Calculated properties

| Formula | Space group | Case | Functional | Remark | Result | measured |
|---|---|---|---|---|---|---|
| TiSSe | P3m1 | isolated sheet, 2-layer-thick film | DFT-LDA | - | energy of cleavage 0.37 J/m2 | - |
| IrPtSi2 | Cm | - | DFT (PBEsol) | - | a-axis length 10.85 Å; unit cell dimension b 7.086 Å; unit-cell edge length c 8.091 Å | - |
| In3AlO6 | R3 | Ge_In defect (site 3 of 3), 16.7% Ge doping | PBEsol+D3(BJ) | - | computed widest band gap in the vicinity of the Fermi level 1.281 eV; computed energy of the lowest unoccupied state relative to the highest occupied state 0.000 eV | - |
| Sc2YGaN4 | Pmmm | V_Sc⁰ defect, 32-atom supercell, referenced to the pure elements | MACE-MPA-0 (machine-learned potential) | - | energy of formation 7.09 eV | - |
| TaNbAsP(0 1 0) | Imm2 | d_slab = 5.1 Å | DFT (PBEsol) | - | surface formation energy 2.84 J/m2 | - |
| MgZnO2 | Pmn21 | Ag_Zn defect, 1-in-8 doping, with +1% equibiaxial strain parallel to (001), a {100} plane of the underlying tetragonal lattice | DFT (PBEsol) | - | M_tot per cell 0.999 Bohr magnetons; maximum local spin moment 0.300 Bohr magnetons | - |
| heazlewoodite (Ni3S2) | - | (10-11) slab, d_slab = 12.0 Å | DFT (PBE) | doubtful: it includes the strain energy of another functional's geometry | surface formation energy 0.64 J/m2 | - |
| Hf2Zr2TiN5 | R-3m | - | DFT (PBEsol) | - | a-axis length 3.163 Å; unit-cell edge length c 38.58 Å | - |
| antifluorite K2S | - | - | HSE06@PBE | - | computed smallest direct gap 3.464 eV | - |
| B31 NiSi(0 0 1) | - | d_slab = 11.2 Å | DFT (PBE) | - | average nearest-neighbor distance ⟨d_NN⟩ 2.283 Å; distance between the top and bottom atomic planes of the slab 9.777 Å; shortest interatomic contact 2.254 Å | - |
| 1T-SnSe2 | - | - | r2SCAN+D3(BJ) | - | V/N 26.2 Å^3/atom | volume 25.74 Å³/atom (diffraction) |
| stannite Cu2CdGeSe4 | I-42m | neutral Ge-on-Cd antisite, 32-atom cell | r2SCAN meta-GGA | - | average outward relaxation of the first-neighbor shell around the defect 0.046 Å; largest host-atom relaxation distance 0.047 Å | - |
| TaGeSi(0001) | P3212 | d_slab = 11.1 Å | DFT (PBE) | - | DOS within ~0.2 eV of E_F 0.676 states/eV per atom | - |
| W2MoSi6(0 0 1) | Immm | d_slab = 4.8 Å | DFT (PBE) | - | surface formation energy 2.64 J/m2 | - |
| SbSI | Pnma | Br_I defect, 1 of 8 replaced | DFT-LDA | doubtful: it includes the strain energy of another functional's geometry | energy of substitution -0.20 eV | - |
| AgCuSnSe3 | Cm | - | PET-MAD-S 1.6 (machine-learned potential) | - | ΔH_f -0.31 eV per atom | - |